First-principles data

Calculations on the 180° domain wall parallel to (10-10) in AlN (wurtzite, P6_3mc) (the zigzag inversion boundary IDB*, at -1% biaxial strain across the polar axis) with r2SCAN+rVV10 (remark: not checked against measurements; small changes of the gap are unreliable) yield a calculated VBM–CBM gap (of a single domain, on the supercell's k-mesh) of 5.11 eV, a calculated VBM–CBM gap (with the walls, on the supercell's k-mesh) of 4.98 eV, an E_VBM − E_VBM(single domain) of 0.10 eV and a conduction band edge relative to a single domain's of -0.03 eV.
With HSE06 on r2SCAN+rVV10 geometries, we obtain for Ta- and N-doped o-HfO2 (Pca2₁), Ta on 6.25% of cation sites and N on 3.12% of anion sites (stress-free, one quasi-random Hf30Ta2O62N2 cell, uniform polarization reversal through the tetragonal structure) (remark: the tetragonal structure is distorted) a calculated VBM–CBM gap (at the transition state) of 5.32 eV.
With HSE06 on r2SCAN+rVV10 geometries, we obtain for polar Pca2₁ Hf0.5Zr0.5O2 containing Sr on 6.25% of cation sites together with compensating O-site vacancies on 3.12% of O sites ((001) film at -2% biaxial strain, one quasi-random Hf15Zr15Sr2O62 cell) (remark: not checked against measurements) a calculated VBM–CBM gap (counting any defect levels) of 5.23 eV.
Calculations on wurtzite AlN with Be on 2.08% of the cation sites and O on 2.08% of the anion sites (stress-free, one quasi-random Al47BeN47O cell, uniform polarization reversal through the layered hexagonal structure) with HSE06 on r2SCAN+rVV10 geometries yield a calculated VBM–CBM gap (at the transition state) of 4.67 eV.
With LDA, we obtain for wurtzite AlN with Zn on 16.7% of the cation sites and Si on 16.7% of the cation sites ((0001) film at +2% biaxial strain, one quasi-random Al32Zn8Si8N48 cell) (remark: the same calculation in HSE06 missed its lab check) a calculated VBM–CBM gap (counting any defect levels) of 2.68 eV.
With HSE06 on r2SCAN+rVV10 geometries, we obtain for polar Pca2₁ ZrO2 containing Ga on 6.25% of cation sites together with compensating O-site vacancies on 1.56% of O sites ((111) film at +3% biaxial strain, one quasi-random Zr30Ga2O63 cell) (remark: not checked against measurements; the polar phase is strongly distorted) a calculated VBM–CBM gap (counting any defect levels) of 5.12 eV.
Calculations on co-substituted antipolar Pbca-ZrO2 with Y at a cation fraction of 12.5% and F at an anion fraction of 6.25% (stress-free, one quasi-random Zr28Y4O60F4 cell) with PBEsol (remark: not checked against measurements) yield a calculated VBM–CBM gap (counting any defect levels) of 3.81 eV.
With HSE06 on r2SCAN+rVV10 geometries, we obtain for bilayer InSe (parallel, AbbA BccB stacking) (under a vertical pressure of 2 GPa, sites lettered from the bottom, anions in capitals) (remark: not checked against measurements) a calculated VBM–CBM gap of 1.73 eV.
With HSE06 on r2SCAN+rVV10 geometries, we obtain for rutile TiO2 with 2 Lu_Ti and 1 V_O per 8-f.u. cell (lowest arrangement found, stress-free, space group Imm2) (remark: not checked against measurements; 4f levels left out) a calculated VBM–CBM gap of 4.09 eV.
Calculations on polar orthorhombic (Pca21) HfO2 with Cd on 3.12% of the cation sites and compensating vacancies on 1.56% of the O sites (stress-free, one quasi-random Hf31CdO63 cell) with HSE06 on r2SCAN+rVV10 geometries (remark: not checked against measurements) yield a calculated VBM–CBM gap (counting any defect levels) of 4.70 eV.
With PBEsol, we obtain for TiO2 (rutile) ((110) film strained 50% of the way to the lattice of IrO2, space group Cmm2) (remark: not checked against measurements) a calculated VBM–CBM gap of 2.02 eV.
With DD-PBE0 on r2SCAN+rVV10 geometries, we obtain for anatase TiO2:Al (2 Al replacing Ti, 1 O vacancy, 8-formula-unit cell) (one quasi-random cell, stress-free, space group P-1) (remark: not checked against measurements; the anatase cell is partly reconstructed) a calculated VBM–CBM gap of 4.48 eV.
With HSE06 on r2SCAN+rVV10 geometries, we obtain for polar orthorhombic (Pca21) ZrO2 with Y on 6.25% of the cation sites and compensating vacancies on 1.56% of the O sites, with the dopants filling adjacent cation planes in turn, normal to the polar phase's c axis (stress-free, Zr30Y2O63 cell, lowest unconstrained path found for polarization reversal in 32 formula units) a calculated VBM–CBM gap (at the transition state) of 5.46 eV.
With HSE06 on r2SCAN+rVV10 geometries, we obtain for polar orthorhombic (Pca21) Hf0.5Zr0.5O2 with Sc on 6.25% of the cation sites and compensating vacancies on 1.56% of the O sites (clamped to the polar phase's (001) plane at +3% biaxial strain, in its own lowest orientation, one quasi-random Hf15Zr15Sc2O63 cell) (remark: not checked against measurements) a calculated VBM–CBM gap (counting any defect levels) of 5.09 eV.
With r2SCAN+rVV10, we obtain for polar Pca2₁ Hf0.5Zr0.5O2 containing La on 6.25% of cation sites together with compensating O-site vacancies on 1.56% of O sites ((001) film at -2% biaxial strain, one quasi-random Hf15Zr15La2O63 cell) (remark: not checked against measurements) a calculated VBM–CBM gap (counting any defect levels) of 4.08 eV.
Calculations on polar orthorhombic (Pca21) Hf0.5Zr0.5O2 ((111) film at -2% biaxial strain, one quasi-random Hf16Zr16O64 cell, lowest unconstrained path found for polarization reversal in 32 formula units) with HSE06 on r2SCAN+rVV10 geometries yield a calculated VBM–CBM gap (at the transition state) of 5.82 eV.
Calculations on Ti-doped polar orthorhombic HfO2 (Pca2₁) with Ti on 6.25% of cation sites ((111) film at 0% biaxial strain, one quasi-random Hf30Ti2O64 cell, uniform polarization reversal with the polar and spacer layers swapping roles) with HSE06 on r2SCAN+rVV10 geometries yield a calculated VBM–CBM gap (at the transition state) of 5.15 eV.
Calculations on perovskite (SrTiO3)_8 containing 1 substitutional Ge at Ti positions (stress-free, space group R-3) with DD-PBE0 on r2SCAN+rVV10 geometries (remark: not checked against measurements; its symmetry isn't settled) yield a calculated VBM–CBM gap of 3.46 eV.
With r2SCAN+rVV10, we obtain for boron-doped wurtzite AlN (25% of cation sites) (stress-free, one quasi-random Al36B12N48 cell) (remark: the same calculation in HSE06 missed its lab check) a calculated VBM–CBM gap (counting any defect levels) of 4.44 eV.
Calculations on polar o-phase (Pca21) ZrO2 containing uncompensated O vacancies at a site concentration of 3.12% ((111) film at 0% biaxial strain, Zr32O62 cell) with HSE06 on r2SCAN+rVV10 geometries (remark: not checked against measurements) yield a calculated VBM–CBM gap (counting any defect levels) of 2.22 eV.
Calculations on TiO2 (rutile) ((110) film strained 25% of the way to the lattice of RuO2, space group Cmmm) with DD-PBE0 on r2SCAN+rVV10 geometries (remark: not checked against measurements; its symmetry isn't settled) yield a calculated VBM–CBM gap of 2.96 eV.
Calculations on rutile TiO2 with 2 Sc_Ti and 1 V_O per 8-f.u. cell (lowest arrangement found, (110) film at -2% biaxial strain, space group Imm2) with HSE06 on r2SCAN+rVV10 geometries (remark: not checked against measurements; for one orientation of the dopants) yield a calculated VBM–CBM gap of 4.14 eV.
Calculations on polar orthorhombic (Pca21) HfO2 with Y on 6.25% of the cation sites and compensating vacancies on 1.56% of the O sites (stress-free, one quasi-random Hf30Y2O63 cell, uniform polarization reversal through the tetragonal structure) with HSE06 on r2SCAN+rVV10 geometries (remark: the tetragonal structure is distorted) yield a calculated VBM–CBM gap (at the transition state) of 5.50 eV.
Calculations on NaCl-type MgO ((111) film clamped to the lattice of NbN, space group R-3m) with HSE06 on r2SCAN+rVV10 geometries (remark: not checked against measurements) yield a calculated VBM–CBM gap of 5.44 eV.
Calculations on Ge-doped t-Hf0.5Zr0.5O2 (P42/nmc, 25% Ge on cation sites) (stress-free, one quasi-random Hf12Zr12Ge8O64 cell) with HSE06 on r2SCAN+rVV10 geometries (remark: not checked against measurements; the tetragonal cell is distorted, and is tetragonal only on average) yield a calculated VBM–CBM gap (counting any defect levels) of 5.35 eV.
Calculations on calcia with HSE06 on r2SCAN+rVV10 geometries yield a calculated VBM–CBM gap of 5.34 eV. In the lab, it shows an optical gap of 6.9 eV (at an unstated temperature).
With r2SCAN+rVV10, we obtain for polar Pca2₁ Hf0.5Zr0.5O2 containing Cr on 6.25% of cation sites together with compensating O-site vacancies on 1.56% of O sites (stress-free, one quasi-random Hf15Zr15Cr2O63 cell) (remark: not checked against measurements) a calculated VBM–CBM gap (counting any defect levels) of 2.66 eV.
With HSE06 on r2SCAN+rVV10 geometries, we obtain for anatase TiO2 with 4 F for O and 1 Ti vacancy in 16 formula units (lowest arrangement found, stress-free, space group C2) (remark: not checked against measurements) a calculated VBM–CBM gap of 3.72 eV.
With HSE06 on r2SCAN+rVV10 geometries, we obtain for zinc-blende-type AlN alloyed with Mg and Ta at cation fractions of 8.33% and 4.17%, respectively (stress-free, one quasi-random Al42Mg4Ta2N48 cell) (remark: this method missed its lab check) a calculated VBM–CBM gap (counting any defect levels) of 2.79 eV.
Calculations on (Y,Nb)-codoped HfO2 in the non-polar Pbcn phase, with Y on 6.25% and Nb on 6.25% of cation sites (stress-free, one quasi-random Hf28Y2Nb2O64 cell) with HSE06 on r2SCAN+rVV10 geometries (remark: not checked against measurements) yield a calculated VBM–CBM gap (counting any defect levels) of 5.17 eV.
With HSE06 on r2SCAN+rVV10 geometries, we obtain for wurtzite AlN doped with La (25% of all cation sites), with the dopants restricted to alternating c-planes (stress-free, Al36La12N48 cell) (remark: this method missed its lab check) a calculated VBM–CBM gap (counting any defect levels) of 2.69 eV.
Calculations on rutile TiO2 with 1 La for Ti and 1 interstitial Li in 8 formula units (lowest arrangement found, stress-free, space group P1) with DD-PBE0 on r2SCAN+rVV10 geometries (remark: not checked against measurements; the rutile cell is partly reconstructed) yield a calculated VBM–CBM gap of 4.40 eV.